DFT results

Task: estimate the revPBE+D3 result for tetragonal BiOCl (P4/nmm) (remark: the highest of several in any direction).
Answer: LO(Γ) frequency 518 cm-1

Task: estimate the HSE result for TaMn2 (P63/mmc) (remark: in its own antiferromagnetic order).
Answer: magnetic moment per atom 0.0 μB per atom

Q: What does HSE give for α-NaFeO2-type KBiSe2?
A: The ΔHf is -0.8 eV per atom.

Q: What does r²SCAN+D4 give for inverse spinel CuFe2O4 (Imma)?
A: The unit cell dimension a is 5.796 Å, the unit-cell parameter b is 5.725 Å and the unit-cell parameter c is 8.859 Å.

Q: What does HSE06+D3 give for KSi2P3 (C2/c)?
A: The calculated band gap Eg is 1.6 eV.

Q: What does HSEsol give for O3-LiCoO2 (remark: the highest polar mode's)?
A: The TO phonon frequency at Γ is 644 cm-1.

Q: What does rev-vdW-DF2 give for YGa (Cmcm)?
A: The magnetic moment per atom is 0.0 μB per atom.

Q: What does r²SCAN+D4 give for rock salt EuS?
A: The magnetic moment per atom is 3.5 μB per atom.
In experiments on EuS (Fm-3m), the saturation moment per atom is 3.5 μB (fcc).

Q: What does vdW-DF2 give for MnAl2O4 spinel (Fd-3m) (remark: in its own antiferromagnetic order)?
A: The magnetic moment per atom is 0.0 μB per atom.

Q: What does r²SCAN give for Pb3Bi(PO4)3 (Cc)?
A: The energy required to separate the solid into free neutral atoms is 4.95 eV per atom.

Q: What does HSE give for sperrylite (PtAs2) (at the r²SCAN equilibrium geometry)?
A: The calculated band gap Eg is 0.6 eV.
As measured, it has a band gap of 0.5 eV (polycrystal, thermal gap, approximate, sintered sample, resistivity vs temperature).

Q: What does vdW-DF3-opt2 give for δ-Y2S3?
A: The unit cell dimension a is 10.147 Å, the unit-cell parameter b is 3.997 Å, the unit-cell parameter c is 17.509 Å and the ∠(a, c) is 98.68 deg.

Q: What does RPBE give for eulytine-type Bi4Ge3O12?
A: The G_iso is 34.5 GPa, the aggregate Young's modulus is 76.8 GPa, the aggregate Poisson's ratio is 0.115, the second-order elastic constant C11 is 78.8 GPa, the second-order elastic constant C12 is 10.5 GPa and the second-order elastic constant C13 is 10.5 GPa.
As measured, Bi4Ge3O12 (I-43d) has a C11 of 115.8 GPa (single crystal, 298 K) and a C12 of 27 GPa (single crystal, 298 K).

Task: estimate the HSEsol result for Mn4Nb2O9 (P-3c1).
Answer: calculated direct band gap 3.48 eV

Q: What does revTPSS give for LaTi2Al20 (Fd-3m)?
A: The cell volume per atom is 17 Å³/atom.
Measurements on LaTi2Al20 (Fd-3m) find a volume of 17.52 Å³/atom (298 K, diffraction).

Q: What does r²SCAN+D3 give for NH4Cl (P-43m)?
A: The second-order elastic constant C33 is 49.5 GPa, the second-order elastic constant C44 is 15.2 GPa and the second-order elastic constant C66 is 15.2 GPa.